LuPt3Ge (P4mm, #99) by GGA-PBEsol → frequency of the lowest Γ-point optical mode (negative values denote imaginary frequencies) 80.01 cm-1
CaZnAsI (R-3m, #166), strained +1.8% in shear between [1-100] and [0001] by HSE06+D3(BJ) → calculated band gap 1.5 eV
RuAu4Cu3 (Pmmm) by r²SCAN → calculated band gap 0.0 eV
ZrTiZnGa (I-4m2), -3.6% biaxial strain in the (001) plane, other dimensions held by r²SCAN → electronic density of states near the Fermi level (within about 0.2 eV) 0.690 states/eV per atom, average Fermi velocity 3.662 10⁵ m/s, total energy per atom referenced to zero strain 38.70 meV/atom, half-trace of the in-plane stress tensor (compression negative) -10.58 GPa
EuZnSbF (P4/nmm, #129), strained +1.5% in shear between [001] and [100] by r²SCAN → electronic density of states near the Fermi level (within about 0.2 eV) 2.029 states/eV per atom, spin polarization near EF 98.98 %, maximum spin magnetic moment on a single atom 6.550 μ_B
MgGa2Se2S2 (C2) by MS2 → calculated band gap 2.1 eV
C15 CaRh2 by MACE-MPA-0 (machine-learned potential) → volume per atom 18 Å³ per atom
LaNiSn2 (Cmcm, #63), -0.8% (001) biaxial strain by GGA-PBEsol → electronic density of states near the Fermi level (within about 0.2 eV) 0.479 states/eV per atom, total energy per atom referenced to zero strain 1.397 meV/atom, half-trace of the in-plane stress tensor (compression negative) -1.193 GPa
C6HF5O (Cc, #9) by r²SCAN+D3(BJ) → volume per atom 11 Å³ per atom; vs measured: volume 12.02 Å³/atom (292 K, diffraction)
SrCa3Rh2Ag2N2 (Fmmm, #69) by SevenNet-0 (machine-learned potential) → G_Hill 21.34 GPa, VRH-averaged elastic modulus E 56.49 GPa, isotropic Poisson ratio (VRH) 0.323, longitudinal sound velocity vl (polycrystalline) 3.998 km/s, transverse elastic wave velocity in the polycrystal 2.043 km/s, Debye temperature from elastic constants 245.6 K
InB2N2P (P3m1, #156) by r²SCAN → E_f -0.1 eV/atom
Sc2HfZr3Zn6 (I4mm) by GGA-PBEsol → volume per atom 18 Å³ per atom
MgTi2B6 (P6/mmm, #191) by GGA-PBEsol → elastic tensor component C33 417.8 GPa, elastic tensor component C44 198.1 GPa, isotropic Poisson ratio (VRH) 0.130, longitudinal sound velocity vl (polycrystalline) 11.47 km/s, transverse elastic wave velocity in the polycrystal 7.477 km/s, Debye temperature from elastic constants 1189 K
Hg2Zn2S3Te (Cm, #8) by HSE → calculated smallest valence-to-conduction band gap at the same k-point 0.989 eV, median of the optical transition energies 5.404 eV
CrMoAs2 (Pmc2_1, #26), at 12 GPa by HSE12s → electronic density of states near the Fermi level (within about 0.2 eV) 0.372 states/eV per atom
IrNiSi (P4/nmm), at 6 GPa by BEEF-vdW → electronic density of states near the Fermi level (within about 0.2 eV) 0.791 states/eV per atom